Computed values

Ba1 F6 V1 in R-3m, No. 166 by r²SCAN -> cell volume per atom 14.1 Å³ per atom
15R-silicon carbide, under 10 GPa by GFN1-xTB (tight binding) -> cell volume per atom 10.8 Å³ per atom; vs measured: SiC (P3m1) at ambient pressure: volume 10.35 Å³/atom (diffraction)